3R-WS2 (R3m): calculated and measured properties

Direct gap
- calculated, rVV10: 1.77 eV
- calculated, DFT (PBE): 1.92 eV
- calculated, PBE+D3(BJ): 1.93 eV
- calculated, revPBE: 1.92 eV
- calculated, GW (G₀W₀@r²SCAN): 2.32 eV
- calculated, SG4: 1.92 eV
- calculated, DFT-LDA: 1.91 eV
- calculated, evGW0@r²SCAN: 2.50 eV
- calculated, GW (G₀W₀@PBE): 2.41 eV
- calculated, HSE06 hybrid DFT: 2.32 eV
- calculated, mTASK: 2.07 eV
- calculated, r²SCANh: 2.52 eV
- calculated, HSE06@PBE: 2.45 eV
- calculated, r2SCAN meta-GGA: 2.05 eV
- measured: 2.06 eV (smallest direct gap, 3R, 77 K, A exciton transition energy, exciton binding not added)

Lattice constant c
- calculated, rVV10: 18.66 Å
- calculated, PBE+D3(BJ): 18.11 Å
- calculated, HSE06+D3: 18.93 Å
- calculated, r²SCAN+D3(BJ): 18.56 Å
- calculated, r²SCAN+rVV10: 18.71 Å
- calculated, rev-vdW-DF2: 18.54 Å
- measured: 18.5 Å (rhombohedral)
- measured: 18.49 Å (3R)
- measured: 18.35 Å (3R)

Volume
- calculated, HSE06+D3(BJ): 16.65 Å³/atom
- calculated, vdW-DF: 19.78 Å³/atom
- calculated, PBE+D3(BJ): 17.36 Å³/atom
- calculated, r²SCAN+rVV10: 18.12 Å³/atom
- calculated, PET-MAD-S 1.6+D3(BJ) (machine-learned potential): 17.86 Å³/atom
- calculated, SevenNet-0+D3(BJ) (machine-learned potential): 17.4 Å³/atom
- calculated, vdW-DF-C09: 17.41 Å³/atom
- calculated, rev-vdW-DF2: 17.97 Å³/atom
- calculated, GFN1-xTB (tight binding): 16.95 Å³/atom
- calculated, vdW-DF2: 20.05 Å³/atom
- calculated, optB86b-vdW: 17.98 Å³/atom
- calculated, CHGNet 0.3.0+D3(BJ) (machine-learned potential): 17.69 Å³/atom
- calculated, optB88-vdW: 18.37 Å³/atom
- calculated, DFT-LDA: 17.05 Å³/atom
- measured: 17.74 Å³/atom (diffraction)